First-principles data

r²SCAN predicts that Fe2CoNi(11-20) surface in R3m, rhombohedral (7.4 Å thick) has a largest on-site spin moment of 3.202 Bohr magnetons.

rMS-RPBEl gives Ba3NiO4 in R-3c a largest on-site spin moment of 1.341 Bohr magnetons.

TASK predicts that NpOSe in P4/nmm, tetragonal has a largest on-site spin moment of 3.366 Bohr magnetons.

When Ba2NiMoO6 (Fm-3m) is measured, the ordered moment is 2.04 μB (for Ni, by neutron diffraction, on a powder). PBEsol+U predicts that double perovskite Ba2NiMoO6 has a largest on-site spin moment of 1.791 Bohr magnetons.